Calculated properties

formula & space group & theory & volume [Å³/atom] & measured \\
\hline
cubic tellurium & Pm-3m & PBE+D3(BJ) & 31.8 & Te (P3121): volume 33.94 Å³/atom (diffraction) \\